Computed values

We ran HLE17 on tetragonal AgInSe2 (space group P42/m, #84) (ε_[100] = +0.5%, uniaxial) and found that its effective mass of electrons is 0.56 m0.
When MnB (space group Cmcm) is calculated with PBEsol+DMFT, the highest long-lived on-site d-electron moment in the paramagnetic (PM) phase is 1.070 μB, the max. d-shell μ_inst is 2.148 μB and the mass enhancement m*/m is 2.630.
Measurements on Fe3Al (Fm-3m) find a formation enthalpy of -78 kJ/mol (assessed experimental data). When Fe3Al (space group Fm-3m) is calculated with TM, the formation enthalpy is -0.17 eV atom⁻¹.
When Ta2W3Co4 (space group P-3m1) (on the lattice of Ta2W3Mo4) is calculated with PBEsol, the magnetic moment per atom is 0.81 Bohr magnetons per atom.
We ran MACE-MPA-0 (machine-learned potential) on Zr5Ni4Al (space group P4/m) (-0.8% uniaxial strain along [110]) and found that its atomic volume is 17.2 Å³ per atom.
When monoclinic Cd5HgS3Te3 (space group Cm, #8) (under biaxial strain of -0.8% in the (001) plane) is calculated with r2SCAN, the direction-averaged hole mass m_h (harmonic mean) is 0.240 m0, the total energy per atom referenced to zero strain is 0.889 meV atom⁻¹ and the average in-plane stress (σ_xx + σ_yy)/2 (tensile > 0) is -0.504 GPa.
We ran r2SCAN+rVV10 on orthorhombic Pb2SeTe (space group Pmn21, #31) (cell parameters taken from Sn2SeTe) and found that its ⟨d_NN⟩ is 2.938 Å and its mean Pb-site bond distance (CN = 3) is 2.980 Å.
We ran PBEsol on tetragonal Nb8Fe (space group I4/mmm, #139) and found that its average DOS within approximately ±0.2 eV of the Fermi level is 0.941 states/eV per atom.
We ran PBEsol on K5AgO2Se (space group P4/mmm) and found that its effective mass of electrons is 0.54 m0.
When cubic LiMn3C (space group Pm-3m, #221) is calculated with PBEsol+SOC, the magnetic moment per atom is 1.20 Bohr magnetons per atom.
We ran rVV10 on trigonal W5Se6Te4 (space group P-3m1, #164) (cell parameters taken from Pt5Se6Te4) and found that its second-order elastic constant C33 is 111.9 GPa, its second-order elastic constant C44 is 52.62 GPa and its polycrystalline Poisson's ratio ν (Hill average) is 0.329.
We ran MACE-MPA-0 (machine-learned potential) on tetragonal Ba7GaBi2O2 (space group I4/mmm, #139) and found that its second-order elastic constant C44 is 12.75 GPa, its polycrystalline Poisson's ratio ν (Hill average) is 0.282, its polycrystalline longitudinal sound velocity is 2.995 km s⁻¹, its shear sound speed (polycrystalline) is 1.651 km s⁻¹ and its Debye temperature from elastic constants is 166.1 K.
When NaCaIrH6 (space group P4/nmm) is calculated with PBEsol, the calculated bandgap is 3.28 eV.
When tetragonal TiNi2In (space group P4/mmm, #123) is calculated with PBEsol+DMFT, the highest long-lived on-site d-electron moment in the paramagnetic (PM) phase is 0.093 μB, the max. d-shell μ_inst is 1.609 μB and the mass enhancement m*/m is 1.249.
When Rh3Ni3Ru2Al8 (space group P4/mmm) (P4/mmm order with 67% unlike pairs) is calculated with r2SCAN+rVV10, the formation enthalpy is -0.87 eV atom⁻¹.
We ran r2SCAN on monoclinic Ba3SrMg2Si4O14 (space group Cm, #8) and found that its atomic volume is 14.9 Å³ per atom.
We ran SOGGA on rock-salt YN (space group Fm-3m) (-0.8% biaxial strain in the (110) plane) and found that its total energy per atom referenced to zero strain is 2.284 meV atom⁻¹ and its average in-plane stress (σ_xx + σ_yy)/2 (tensile > 0) is -3.139 GPa.
When trigonal CaLa2Se3 (space group P-3m1, #164) is calculated with SevenNet-0 (machine-learned potential), the G_VRH is 20.59 GPa, the Hill-averaged Young's modulus is 55.29 GPa, the second-order elastic constant C11 is 84.59 GPa, the second-order elastic constant C12 is 38.35 GPa, the second-order elastic constant C13 is 52.24 GPa and the second-order elastic constant C33 is 73.54 GPa.
When trigonal Cs2NaMnH6 (space group P-3m1, #164) (parallel spin alignment) is calculated with PBEsol, the unit-cell edge length a is 6.174 Å, the lattice constant c is 5.598 Å, the density is 3.143 g/cm^3 and the ⟨d_NN⟩ is 2.003 Å.
We ran PBEsol+DMFT on VFe2Pt2 (space group C2/m) (+2% uniaxial strain along [010], other dimensions held) and found that its calculated bandgap is 0.00 eV.
As measured, AlAsO4 (P3121) has a volume of 13.66 Å³/atom (diffraction). When AlAsO4 (space group C2221) is calculated with r2SCAN, the atomic volume is 15.2 Å³ per atom.
When monoclinic C6H10O6 (space group C2, #5) (pressurized to 4 GPa) is calculated with rev-vdW-DF2, the calculated min. direct gap is 4.048 eV.
We ran r2SCAN on trigonal Nb3CoNi2Si3 (space group P3m1, #156) (under biaxial strain of +0.5% in the (0001) plane) and found that its total energy per atom referenced to zero strain is 0.528 meV atom⁻¹ and its average in-plane stress (σ_xx + σ_yy)/2 (tensile > 0) is 1.354 GPa.
We ran HSE06 on tetragonal SrCaCu4O4 (space group I-4m2, #119) (sheared by +6.75% between the [100] and [001] axes) (remark: doubtful: the cells may differ in a second way, such as a distortion that only some of them made, so their differences needn't come from the stated change) and found that its shortest Ca–neighbor distance in the first coordination shell is 2.287 Å and its distance from calcium to the furthest atom in its first coordination sphere is 2.308 Å.